Computed values

Within r2SCAN+rVV10, CuI5Br4 (space group I-4) is found to have a V/N of 38 A^3/atom.
Within DFT (PBEsol), hexagonal YBaTe2 (space group No. 194) is found to have a V/N of 34 A^3/atom.
Within r2SCAN+rVV10, Sr2OsH6 (space group Fm-3m) is found to have a V/N of 12 A^3/atom.
orthorhombic PdY$_{3}$C (space group Cmcm) was studied in r2SCAN meta-GGA, where its V/N equals 22 A^3/atom.
tetragonal Pb$_{4}$Ca$_{3}$Ge (space group I4/mcm) was studied in r2SCAN meta-GGA, where its V/N equals 29 A^3/atom.
Tc7CuSi13 (space group Cc) was studied in r2SCAN meta-GGA, where its V/N equals 14 A^3/atom.
monoclinic Zn$_{2}$Te$_{3}$O$_{8}$ (space group C2/c) was studied in r2SCAN+rVV10, where its V/N equals 14 A^3/atom. Experimentally, it has a volume of 14.82 Å³/atom (diffraction).
tetragonal Ir$_{5}$TiSc$_{2}$B$_{2}$ (space group P4/mbm) was studied in r2SCAN meta-GGA, where its V/N equals 14 A^3/atom.
4H-lead diiodide was studied in r2SCAN+rVV10, where its V/N equals 42 A^3/atom. In experiments on PbI2 (P63mc), the volume is 41.84 Å³/atom (diffraction).
Within r2SCAN+rVV10, Li2MgH4 (space group Pbam) is found to have a V/N of 9 A^3/atom.
tetragonal RbN$_{3}$ (rubidium azide) (space group P4/mmm) was studied in r2SCAN+rVV10, where its V/N equals 19 A^3/atom.
trigonal YbKPo$_{2}$ (space group P$\bar{3}$m1) was studied in r2SCAN+rVV10, where its V/N equals 37 A^3/atom.
Within HSE06 hybrid DFT, monoclinic WTeO$_{6}$ (space group P2$_{1}$/c) is found to have a V/N of 12 A^3/atom.
Within r2SCAN meta-GGA, trigonal Ca$_{2}$BaP$_{2}$ (space group P$\bar{3}$m1) is found to have a V/N of 31 A^3/atom.
orthorhombic BiTlBa$_{2}$ (space group Cmcm) (spin polarisation off) was studied in r2SCAN meta-GGA, where its V/N equals 47 A^3/atom.
hexagonal Nb$_{2}$Zr$_{3}$Si$_{3}$N (space group P6$_{3}$/mcm) was studied in r2SCAN meta-GGA, where its V/N equals 16 A^3/atom.
Within r2SCAN meta-GGA, cubic OsMoNb$_{2}$ (space group Fm$\bar{3}$m) is found to have a V/N of 16 A^3/atom.
Within r2SCAN+rVV10, orthorhombic Cu$_{12}$CsSe$_{12}$ (space group Fmmm) is found to have a V/N of 23 A^3/atom.
tetragonal Ga$_{2}$WGe (space group P4$_{2}$/mnm) was studied in DFT (PBE), where its V/N equals 20 A^3/atom.
Within r2SCAN+rVV10, triclinic LiNa$_{5}$B$_{2}$P$_{4}$ (space group P$\bar{1}$) is found to have a V/N of 21 A^3/atom.
Within r2SCAN+rVV10, rhombohedral IrRbTe$_{2}$ (space group R$\bar{3}$m) is found to have a V/N of 29 A^3/atom.
hexagonal silver nickel oxide (space group P6$_{3}$/mmc) was studied in r2SCAN meta-GGA, where its V/N equals 11 A^3/atom. Experiment gives AgNiO2 (R-3m) a volume of 11.45 Å³/atom (diffraction).
BaCaPCl (space group R3m) was studied in r2SCAN+rVV10, where its V/N equals 30 A^3/atom.
antiperovskite InSc$_{3}$B was studied in r2SCAN meta-GGA, where its V/N equals 21 A^3/atom. Experimentally, it has a volume of 18.96 Å³/atom (diffraction).